Calculated properties

| formula | space group | system | observed | theory | result |
|---|---|---|---|---|---|
| K2MnPdCl6 | P21/c | transition: Néel | - | PBE force theorem, mean field | MFA Néel temperature from force-theorem Jij 417 K |
| PtScP | Pnma, orthorhombic | - | - | hybrid DFT (HSE06) | E_form -1.42 eV/atom |
| KCsO | Cmcm, orthorhombic | - | - | DFT (r2SCAN) | net magnetization 0.00 μB/atom |
| FeCuCa2O3Se | P4/nmm, tetragonal | - | - | DFT (r2SCAN) | calculated smallest direct gap 0.79 eV |
| PdNaF6 | R-3, rhombohedral | - | - | DFT (r2SCAN) | calculated density 3.71 g/cm^3; formation energy with respect to competing phases -12 meV per atom; cohesion energy 3.02 eV/atom; Fermi-level density of states 0.72 per eV per atom |
| Si2O3(OH)2 | Ccc2 | - | Si2O3(OH)2 (monoclinic, P2/c): density 2060 kg/m³ | r²SCAN+rVV10 | calculated density 2.18 g/cm^3; formation energy with respect to competing phases 41 meV per atom; cohesion energy 5.52 eV/atom |
| ZrScLiO4 | Pnma, orthorhombic | - | - | hybrid DFT (HSE06) | calculated energy gap 5.55 eV |
| BaCdS2 | P3m1 | - | BaCdS2 (Pnma): volume 26.38 Å³/atom (diffraction) | DFT (r2SCAN) | mean atomic volume 29.8 Å^3/atom |
| Ir2MoO6 | P312 | - | - | DFT (r2SCAN) | electronic dielectric permittivity εel (r2SCAN meta-GGA) 17.35 |
| K2FeAuF6 | Fm-3m | transition: Néel | - | r²SCAN+U fit to orders | Weiss constant from a fit to ordered spin states -114 K; spin-wave bandwidth from exchange constants fitted to magnetic orderings 10 meV; spin-wave velocity (total-energy mapping) 6.4 km s⁻¹ |
| CsCo2F7 | I4/mcm | - | - | r²SCAN+U | E_form -2.36 eV/atom |
| CuZn2GaTe4 | I-42m | - | - | DFT (r2SCAN) | electronic dielectric permittivity εel (r2SCAN meta-GGA) 9.40 |
| α-Al2BaGe2 | - | - | - | DFT (r2SCAN) | net magnetization 0.00 μB/atom |
| AgI | P3m1, trigonal | - | AgI (iodargyrite, P63mc): density 5.683 g/cm³ (X-ray) | r²SCAN+D4 | calculated density 6.10 g/cm^3; formation energy with respect to competing phases 37 meV per atom |
| NbSeBr | R3m, rhombohedral | start: r²SCAN | - | GW (G0W0 from r²SCAN) | calculated energy gap 0.92 eV |
| Sb2O3 | Pnma, orthorhombic | - | Sb2O3 (orthorhombic, Pccn): density 5.7 g/cm³ (approximate); Sb2O3 (phase not stated): cohesive energy 4.14 eV per atom (heats of formation) | DFT-PBE | calculated density 4.71 g/cm^3; formation energy with respect to competing phases 4 meV per atom; cohesion energy 4.23 eV/atom |